With GGA-PBE, we obtain for Rb2Mg2SbBi [P4mm] (remark: without LO-TO splitting) a highest zone-center phonon frequency of 243 cm-1.
Calculations on C3TiZr2 [P-3m1] with GGA-PBEsol (remark: doubtful: it includes the strain energy of another functional's geometry) yield a formation energy of -0.88 eV/atom.
With PBE0, we obtain for Al3PAsSb [P3m1] (+2% uniaxial strain along [11-20], other dimensions held) a calculated band gap of 1.78 eV.
With GFN1-xTB (tight binding), we obtain for Sn [Fd-3m] (at 8 GPa) a volume of 30.9 Å³/atom. When Sn (Fd-3m) at ambient pressure is measured, the volume is 34.19 Å³/atom (diffraction).
With GGA-PBE, we obtain for AlCd [R-3m] (remark: doubtful: the k-mesh, or the interpolation on it, may be too coarse) a lattice constant a of 2.943 Å, a lattice constant c of 16.10 Å and a mean distance to the nearest neighbour of 2.943 Å.
With MACE-MPA-0 (machine-learned potential), we obtain for L10 FePd [P4/mmm] a lowest optical phonon at the zone centre (negative if imaginary) of 157.8 cm⁻¹.
Calculations on LiNb2O6Rb [R3] with HSE06@PBE yield a calculated band gap of 5.95 eV.
Calculations on trigonal Te [P3121] (-1.5% uniaxial strain along [11-20]) with GGA-PBEsol yield a lowest optical phonon at the zone centre (negative if imaginary) of 78.37 cm⁻¹.
Calculations on ordered Zr0.5Ti0.5Si [Pmm2] (at 15 GPa) with WC yield a calculated band gap of 0.00 eV.
With SevenNet-l3i5 (machine-learned potential), we obtain for GdTe2Y [P-6m2] (+2.4% biaxial strain in the (11-20) plane, other dimensions held) an energy relative to the unstrained cell of 15.18 meV/atom and a mean in-plane stress, positive in tension of 3.211 GPa.
With r²SCAN, we obtain for Ge4PbC3 [P3m1] a density of states within about 0.2 eV of the Fermi level of 0.193 states/eV per atom.
Calculations on As2B3P [Imm2] (+0.8% biaxial strain in the (100) plane) with mBJ yield a calculated smallest direct gap of 2.373 eV.
Calculations on InLi [Fd-3m] with optB86b-vdW (remark: without LO-TO splitting) yield a highest zone-center phonon frequency of 275 cm-1.
Calculations on Hg3Tl [Pm-3m] with GGA-PBEsol yield a density of states within about 0.2 eV of the Fermi level of 0.265 states/eV per atom.
With r²SCAN, we obtain for spinel MgSc2Se4 a hole mass (harmonic mean over directions) of 0.451 m_e.
With PBE+U, we obtain for CrNaSe2 [R-3m] (+3% biaxial strain in the (0001) plane, other dimensions held) a net magnetic moment of 0.75 μB/atom. In experiments on unstrained CrNaSe2 (R-3m), the saturation moment per atom is 0.75 μB (single crystal, in a saturating field, 2 K, SQUID magnetometry).
With HSE, we obtain for GaIn3Se2Te2 [C2] a calculated band gap of 0.69 eV.
With PET-OMat-S (machine-learned potential), we obtain for CNNbTa [Pmm2] (+1.2% biaxial strain in the (010) plane) a volume of 11.5 Å³/atom.
With PBE+D3, we obtain for AgCuSe3Sn [Cm] a volume of 25.5 Å³/atom.
Calculations on ordered ZrS0.25Se1.75 [C2] with LDA yield a mean electron effective mass of 0.98 m_e.
Calculations on Co4TiW [F-43m] with r²SCAN yield a density of states within about 0.2 eV of the Fermi level of 0.733 states/eV per atom, a spin polarisation near the Fermi level of -14.38 % and a largest spin moment on one atom of 1.568 μB.
With r²SCAN, we obtain for Mg2CdZn2O5 [R3m] (-1.5% uniaxial strain along [0001]) a mean transverse strain of 0.447 %.
Calculations on C2Rh6ScTe2 [Pm] with LDA yield a density of states within about 0.4 eV of the Fermi level of 0.552 states/eV per atom.
With LDA, we obtain for a sheet of ordered GaTe0.5Se0.5 (remark: doubtful) an electron affinity of 4.58 eV.